Q: What does BLYP give for Cs3PS3 (space group No. 160) (remark: doubtful: it relaxed to a cell whose proportions differ from the given one's by over 8%; without LO-TO splitting)?
A: The highest zone-center phonon is 402 cm⁻¹.

Task: estimate the PET-OMat-S (machine-learned potential) result for BaZrRhAl (space group No. 216) (remark: without LO-TO splitting).
Answer: highest zone-center phonon 224 cm⁻¹

Q: What does r²SCAN give for gamma-tellurium(IV) oxide (uniaxial strain ∥ [100]: -3.6%, transverse dimensions constant) (remark: without LO-TO splitting)?
A: The highest zone-center phonon is 814 cm⁻¹.
When TeO2 (P41212) is measured, the highest zone-centre phonon is 786 cm⁻¹ (at 85 K, by Raman scattering, on a single crystal).

Task: estimate the r²SCAN result for Zn6Se2TeS3 (space group No. 1) (remark: without LO-TO splitting).
Answer: highest zone-center phonon 313 cm⁻¹

Q: What does HISS give for SnAuAgIn (space group No. 119) (remark: without LO-TO splitting)?
A: The highest zone-center phonon is 139 cm⁻¹.

Q: What does rev-vdW-DF2 give for ScIrSn (space group No. 216) (remark: without LO-TO splitting)?
A: The highest zone-center phonon is 218 cm⁻¹.

Task: estimate the GGA-PBEsol result for Al2PSb (space group No. 26) (remark: without LO-TO splitting).
Answer: highest zone-center phonon 420 cm⁻¹

Task: estimate the r²SCAN result for LiCuC2 (space group No. 123) (remark: without LO-TO splitting).
Answer: highest zone-center phonon 2016 cm⁻¹

Task: estimate the rVV10 result for TaWS3Te (space group No. 156) (uniaxial strain ε = +2% along [1-100]) (remark: without LO-TO splitting).
Answer: highest zone-center phonon 374 cm⁻¹

Task: estimate the HSE06+D3 result for rhombohedral elemental sulfur (at 0.5 GPa) (remark: without LO-TO splitting).
Answer: highest zone-center phonon 498 cm⁻¹
Experimentally, S (R-3) at ambient pressure has a highest zone-centre phonon of 471 cm⁻¹ (183 K, Raman).

Q: What does GGA-PBEsol give for WC-type molybdenum mononitride (applied [1-100]–[11-20] shear of +2.25%) (remark: without LO-TO splitting)?
A: The highest zone-center phonon is 516 cm⁻¹.

Task: estimate the LDA result for TiSn2O6 (space group No. 162) (lattice fixed to that of ZrSn2O6) (remark: without LO-TO splitting).
Answer: highest zone-center phonon 636 cm⁻¹